DFT results

crystal & space group & system & measured & theory & remark & result \\
\hline
LuIn$_{2}$Ga & P4/mmm, #123 & -0.8% uniaxial strain along [100] & - & WC & - & average DOS within approximately ±0.2 eV of the Fermi level 0.402 states/eV per atom; Fermi velocity averaged over the Fermi surface 7.348 10⁵ m/s \\
HfSi$_{5}$N$_{8}$ & I$\bar{4}$, #82 & - & - & LDA & - & average volume per atom 10.3 Å³ per atom \\
Nb3RuCN2 & I4mm & at 6 GPa & - & r2SCAN & - & unit-cell edge length a 4.355 Å; lattice parameter c 8.527 Å; density ρ 8.622 g/cm3; average nearest-neighbor distance 2.142 Å; distance from nitrogen to the closest atom in its first coordination shell 2.115 Å; d$_{max}$ from N to its first coordination shell 2.184 Å \\
YAlN$_{2}$ & P$\bar{4}$m2, #115 & - & - & PBEsol & - & θ$_{D}$^el 415.8 K \\
CsNiMo$_{2}$O$_{8}$ & P$\bar{3}$, #147 & - & - & PBE+U & - & unit-cell edge length a 5.623 Å; lattice parameter c 8.415 Å \\
WMoO$_{6}$ & - & sheet, +1.5% biaxial strain in its plane & - & HSE03 & doubtful & valence band maximum below the vacuum level 9.21 eV \\
Pb$_{4}$S$_{3}$Se & Cmmm, #65 & +3% biaxial strain in the (001) plane & - & PBE & - & d$_{max}$ from Se to its first coordination shell 3.145 Å; out-of-plane strain normal to (001) -2.117 % \\
MoSSe & P3m1, #156 & - & - & GFN1-xTB (tight binding) & doubtful: it relaxed to a cell whose proportions differ from the given one's by over 8% & harmonic average of the effective mass of holes over crystal directions 1.414 m_0 \\
WMoSe$_{2}$Te$_{2}$ & P2$_{1}$/m, #11 & - & - & PBE+D3(BJ) & - & enthalpy of formation -0.37 eV/atom \\
Rh$_{5}$B$_{4}$ & P6$_{3}$/mmc, #194 & - & volume 10.72 Å³/atom (diffraction) & PET-OMat-S (machine-learned potential) & - & average volume per atom 10.9 Å³ per atom \\
cubic cesium tin bromide & - & - & - & GW (G0W0@PBE) & - & theoretical energy band gap 1.10 eV \\
NaCu$_{2}$ & Fd$\bar{3}$m, #227 & on the lattice of NaAg2 & - & LDA & - & average DOS within approximately ±0.2 eV of the Fermi level 0.326 states/eV per atom; Hill shear modulus 17.85 GPa; polycrystalline Young's modulus (Hill) 35.58 GPa; stiffness matrix element C11 35.41 GPa; stiffness matrix element C12 -0.03 GPa; stiffness matrix element C44 17.94 GPa \\
Pb$_{3}$SSe$_{2}$ & I4/mmm, #139 & - & - & PET-OMat-S (machine-learned potential) & - & enthalpy of formation -0.55 eV/atom \\
K2PbF4 & I4/mmm & - & - & MACE-MPA-0 (machine-learned potential) & - & minimum optical phonon frequency ω$_{min}$ at the Γ point (imaginary modes negative) -88.48 cm-1 \\
Ga$_{4}$TeSe$_{3}$ & P3m1, #156 & at 2 GPa & - & PBE+D3(BJ) & - & (V − V$_{0}$)/V$_{0}$ -5.452 % \\
HgMgSe$_{2}$ & P3m1, #156 & P3m1 order with 25% unlike pairs & - & RPBE & doubtful: it includes the strain energy of another functional's geometry & enthalpy of formation -0.60 eV/atom \\
Ag$_{2}$Cu$_{2}$PBr & P4mm, #99 & - & - & LDA & - & average volume per atom 17.3 Å³ per atom \\
Cs$_{2}$Pb$_{2}$ClBr$_{5}$ & Fmm2, #42 & -0.8% biaxial strain in the (010) plane & - & PBEsol & - & d$_{max}$ from Br to its first coordination shell 2.987 Å; out-of-plane strain normal to (010) 0.380 % \\
Ge$_{3}$SiO$_{8}$ & P2/m, #10 & +1% biaxial strain in the (100) plane & - & revTPSS & - & harmonic average of the effective mass of holes over crystal directions 1.354 m_0; strain energy E$_{s}$ 2.309 meV atom⁻¹; mean in-plane normal stress in the tension-positive convention 4.199 GPa \\
In$_{2}$AlB$_{3}$N$_{6}$ & P$\bar{6}$, #174 & - & - & PBE+D3(BJ) & - & electron effective mass m* 0.70 m_0 \\
MgHg$_{2}$S$_{2}$Se & P3m1, #156 & - & - & SevenNet-0 (machine-learned potential) & - & average volume per atom 26.9 Å³ per atom \\
double perovskite Ba$_{2}$ZnMoO$_{6}$ & - & - & - & PBE & - & average volume per atom 13.8 Å³ per atom \\
Pb$_{2}$TiNbO$_{6}$ & P4/mmm, #123 & at 10 GPa & - & rev-vdW-DF2 & - & average DOS within approximately ±0.2 eV of the Fermi level 0.222 states/eV per atom \\
TiMo & R$\bar{3}$m, #166 & - & - & rSCAN & doubtful: it includes the strain energy of another functional's geometry & energy per atom referenced to the Cmmm structure 276.0 meV atom⁻¹ \\
CuAu-I ordered InGaAs$_{2}$ & - & - & - & LDA & - & K$_{0}$ 66 GPa \\
Ba$_{3}$Ti$_{2}$SnO$_{9}$ & Cmm2, #35 & +2.4% uniaxial strain along [010] & - & HSE06 & - & theoretical energy band gap 3.87 eV \\
α-LiMgP & - & - & - & PBE & - & electron effective mass m* 0.32 m_0 \\
lithium niobate & Cmcm, #63 & - & LiNbO3 (R3c): band gap 4.0 eV (approximate value) & HSE06@PBE & - & theoretical energy band gap 5.29 eV \\
Mg$_{2}$TiGeO$_{6}$ & R3, #146 & +1.6% biaxial strain in the (0001) plane & - & PBE & - & average volume per atom 10.5 Å³ per atom \\
Pb4SeSTe2 & P4/mmm & +4.5% shear strain between [001] and [110] & - & PBEsol & - & strain energy E$_{s}$ 2.521 meV atom⁻¹; shear stress 0.633 GPa \\
germanium monosulfide & R3m, #160 & - & GeS (phase not stated): band gap 1.65 eV (indirect, bulk) & GW (G0W0@PBE) & doubtful: the step to a band edge, which was taken from another method's bands, may not hold here & theoretical energy band gap 0.24 eV \\
BaPbSn2O6 & Amm2 & - & - & PW91 & - & theoretical energy band gap 0.66 eV \\